Calculations on Br substituting for Cl in NbSe2ICl (P-1) (1 in 6) with DD-r2SCANH yield a calculated widest gap near the Fermi level of 2.113 eV and a calculated gap between filled and empty levels of 2.113 eV.
In experiments on undoped MgTiO3 (geikielite, R-3), the band gap is 3.7 eV. Calculations on a Mo dopant on a Ti site (MoTi) in geikielite (magnesium metatitanate) (R-3, rhombohedral) (on 1 of 8 sublattice sites) with TASK yield a calculated widest gap near the Fermi level of 3.086 eV and a calculated gap between filled and empty levels of 0.000 eV.
With HSE06+D3(BJ), we obtain for Pt<sub>4</sub>HfS<sub>2</sub>Se<sub>8</sub> (P-3m1, trigonal) a calculated widest gap near the Fermi level of 0.550 eV and a calculated gap between filled and empty levels of 0.550 eV.
With DD-r2SCANH, we obtain for a vanadium dopant on a Ta site in W<sub>2</sub>Ta<sub>2</sub>O<sub>11</sub> (R-3m, rhombohedral) (on 1 of 4 sublattice sites) a calculated widest gap near the Fermi level of 3.614 eV and a calculated gap between filled and empty levels of 3.614 eV.
Calculations on an As dopant on a S site (AsS) (site 4 of 4) in In<sub>5</sub>RbS<sub>8</sub> (C2/m, monoclinic) (on 1 of 16 sublattice sites) with hybrid DFT (HSE06) (remark: doubtful) yield a calculated widest gap near the Fermi level of 1.024 eV.
As measured, Zn2MgO3 (alloy, P63mc) has a band gap of 3.99 eV (film, optical transmission). Calculations on Zn<sub>2</sub>MgO<sub>3</sub> (P-3m1, trigonal) with B1WC yield a calculated widest gap near the Fermi level of 3.127 eV and a calculated gap between filled and empty levels of 3.127 eV.
With r2SCAN+D4, we obtain for B<sub>6</sub>PAs<sub>3</sub>Sb<sub>2</sub> (P3m1, trigonal) a calculated widest gap near the Fermi level of 0.554 eV and a calculated gap between filled and empty levels of 0.554 eV.
As measured, In0.2Al0.8N (alloy, P63mc) has a band gap of 4.44 eV (film, in the basal plane, 300 K, spectroscopic ellipsometry). With DD-r2SCANH, we obtain for a neutral vacant N site (VN) (next to 3 Al and 1 In) in ordered In<sub>0.2</sub>Al<sub>0.8</sub>N (Imm2, orthorhombic) (cell size N<sub>atoms</sub> = 50) a calculated widest gap near the Fermi level of 2.382 eV, a calculated gap between filled and empty levels of 1.700 eV, a net spin moment of the cell of 1 μB and a largest spin moment on one atom of 0.073 μB.
Calculations on WMo3S3Te5 (Pm) with r2SCAN+rVV10 yield a calculated widest gap near the Fermi level of 0.782 eV and a calculated gap between filled and empty levels of 0.782 eV.
Calculations on a neutral vacant Cd site (VCd) in Cd<sub>2</sub>OsC<sub>6</sub>N<sub>6</sub> (P-31m, trigonal) (cell size N<sub>atoms</sub> = 30) with DD-r2SCANH yield a calculated widest gap near the Fermi level of 2.519 eV, a calculated gap between filled and empty levels of 2.052 eV, a net spin moment of the cell of 2 μB and a largest spin moment on one atom of 0.521 μB.
Experiment gives undoped GeO2 (rutile, P42/mnm) a band gap of 4.68 eV (10 K, optical absorption). Calculations on a Co dopant on a Ge site (CoGe) in rutile germanium oxide (on 1 of 8 sublattice sites) with hybrid DFT (HSE06) (remark: doubtful) yield a calculated widest gap near the Fermi level of 1.736 eV.
Calculations on ordered ZnS<sub>0.25</sub>Se<sub>0.75</sub> (Cm, monoclinic) with HLE17 yield a calculated widest gap near the Fermi level of 2.413 eV and a calculated gap between filled and empty levels of 2.413 eV.
With hybrid DFT (HSE06), we obtain for a Te dopant on a Br site (TeBr) in CdRb<sub>2</sub>Cl<sub>2</sub>Br<sub>2</sub> (I4/mmm, tetragonal) (on 1 of 10 sublattice sites) a calculated widest gap near the Fermi level of 1.445 eV, a calculated gap between filled and empty levels of 1.298 eV, a net spin moment of the cell of 1 μB and a largest spin moment on one atom of 0.591 μB.
Experiment gives undoped Lu2Si2O7 (C2/m) an optical gap of 7.15 eV (10 K, exciton peak in synchrotron VUV luminescence excitation). With DFT (r2SCAN), we obtain for a Li dopant on a Si site (LiSi) in β-lutetium pyrosilicate (on 1 of 6 sublattice sites) (remark: doubtful: the cell isn't fully relaxed) a calculated widest gap near the Fermi level of 4.004 eV and a calculated gap between filled and empty levels of 0.320 eV.
With hybrid DFT (HSE06), we obtain for stannite-type SnHgCu<sub>2</sub>Te<sub>4</sub> a calculated widest gap near the Fermi level of 0.349 eV and a calculated gap between filled and empty levels of 0.349 eV.
Calculations on a neutral Hg-on-Te antisite in KNaHgTe2 (I-4m2) (25-atom cell) with hybrid DFT (HSE06) yield a calculated widest gap near the Fermi level of 1.100 eV and a calculated gap between filled and empty levels of 1.100 eV.
Calculations on ordered Hf<sub>0.5</sub>Zr<sub>0.25</sub>Ti<sub>0.25</sub>S<sub>2</sub> (P3m1, trigonal) with HSE06+D3(BJ) yield a calculated widest gap near the Fermi level of 1.244 eV and a calculated gap between filled and empty levels of 1.244 eV.
Calculations on a neutral vacant Mg site (VMg) (site 1 of 3) in SnIn<sub>2</sub>Mg<sub>3</sub>O<sub>8</sub> (Cm, monoclinic) (cell size N<sub>atoms</sub> = 28) with PBE0 yield a calculated widest gap near the Fermi level of 2.650 eV, a calculated gap between filled and empty levels of 2.650 eV, a net spin moment of the cell of 2 μB and a largest spin moment on one atom of 0.836 μB.
As measured, IrCa4O6 (R-3c) has an ordered moment of 0.42 μB (for Ir, taking the moments' arrangement from a calculation, at 4 K, by neutron diffraction, on a powder). With hybrid DFT (HSE06), we obtain for IrCa<sub>4</sub>O<sub>6</sub> (R-3c, rhombohedral) a calculated widest gap near the Fermi level of 2.647 eV, a calculated gap between filled and empty levels of 0.990 eV and a largest spin moment on one atom of 0.693 μB.
When Mn2Ca3O7 (Cmc21) is measured, the band gap is 1.29 eV (polycrystal, 295 K, diffuse reflectance). Calculations on Mn<sub>2</sub>Ca<sub>3</sub>O<sub>7</sub> (Cmc2<sub>1</sub>, orthorhombic) with DSH (remark: not the ground state) yield a calculated widest gap near the Fermi level of 1.943 eV, a calculated gap between filled and empty levels of 1.943 eV and a largest spin moment on one atom of 2.942 μB.
Calculations on CuK<sub>2</sub>RbCs<sub>2</sub>Sb<sub>2</sub> (R-3m, rhombohedral) with TPSS yield a calculated widest gap near the Fermi level of 1.142 eV and a calculated gap between filled and empty levels of 1.142 eV.
With BEEF-vdW, we obtain for Bi<sub>2</sub>Cd<sub>9</sub>Mg<sub>6</sub>Se<sub>13</sub> (Cm, monoclinic) (far configuration) a calculated widest gap near the Fermi level of 0.261 eV and a calculated gap between filled and empty levels of 0.261 eV.
With B3PW91, we obtain for a Sb dopant on a Si site (SbSi) in ordered SiS<sub>0.5</sub>Se<sub>1.5</sub> (Cm, monoclinic) (8.33% Sb substitution) a calculated widest gap near the Fermi level of 1.597 eV, a calculated gap between filled and empty levels of 1.348 eV, a net spin moment of the cell of 1 μB and a largest spin moment on one atom of 0.224 μB.
Calculations on SrCl4 (P-1) with TM yield a calculated widest gap near the Fermi level of 3.003 eV and a calculated gap between filled and empty levels of 3.003 eV.
Calculations on a Sb dopant on a P site in KAu2PSe4 (I222) (1 in 4) with DFT (r2SCAN) yield a calculated widest gap near the Fermi level of 0.894 eV and a calculated gap between filled and empty levels of 0.894 eV.
Calculations on neutral S on the Se site (SSe) in ordered CdS<sub>0.5</sub>Se<sub>0.5</sub> (P-4m2, tetragonal) (cell size N<sub>atoms</sub> = 32) with hybrid DFT (HSE06) yield a calculated widest gap near the Fermi level of 1.716 eV and a calculated gap between filled and empty levels of 1.716 eV.
With hybrid DFT (HSE06), we obtain for S substituting for Cl in CuH3NCl (I213) (1 in 8) a calculated widest gap near the Fermi level of 2.891 eV, a calculated gap between filled and empty levels of 0.000 eV, a net spin moment of the cell of 1 μB and a largest spin moment on one atom of 0.199 μB.
Calculations on a Bi dopant on a Mg site (BiMg) (site 2 of 3) in Cd<sub>3</sub>Mg<sub>3</sub>SSe<sub>5</sub> (Cm, monoclinic) (on 1 of 9 sublattice sites) with DFT (PBEsol) (remark: doubtful: the moment doesn't fit the electron count, so bands are partly filled on this k-mesh) yield a calculated widest gap near the Fermi level of 1.349 eV and a calculated gap between filled and empty levels of 0.000 eV.
Calculations on neutral Al on the Ga site (AlGa) (site 1 of 2) in AlGa<sub>2</sub>P<sub>3</sub> (Cc, monoclinic) (cell size N<sub>atoms</sub> = 48) with hybrid DFT (HSE06) yield a calculated widest gap near the Fermi level of 2.280 eV and a calculated gap between filled and empty levels of 2.280 eV.
With hybrid DFT (HSE06), we obtain for an As dopant on a Mg site (AsMg) (6-fold site) in tetragonal magnesium orthotitanate (on 1 of 8 sublattice sites) a calculated widest gap near the Fermi level of 2.169 eV, a calculated gap between filled and empty levels of 2.169 eV, a net spin moment of the cell of 1 μB and a largest spin moment on one atom of 0.733 μB.
With DFT (PBEsol), we obtain for neutral H in an interstitial position (H<sub>i</sub>) in AlTi<sub>2</sub>BaO<sub>6</sub> (Cm, monoclinic) (cell size N<sub>atoms</sub> = 30) a calculated widest gap near the Fermi level of 1.715 eV and a calculated gap between filled and empty levels of 0.000 eV.
With MVS, we obtain for ordered In<sub>0.2</sub>Al<sub>0.8</sub>P<sub>0.6</sub>Sb<sub>0.4</sub> (Cm, monoclinic) a calculated widest gap near the Fermi level of 1.528 eV and a calculated gap between filled and empty levels of 1.528 eV.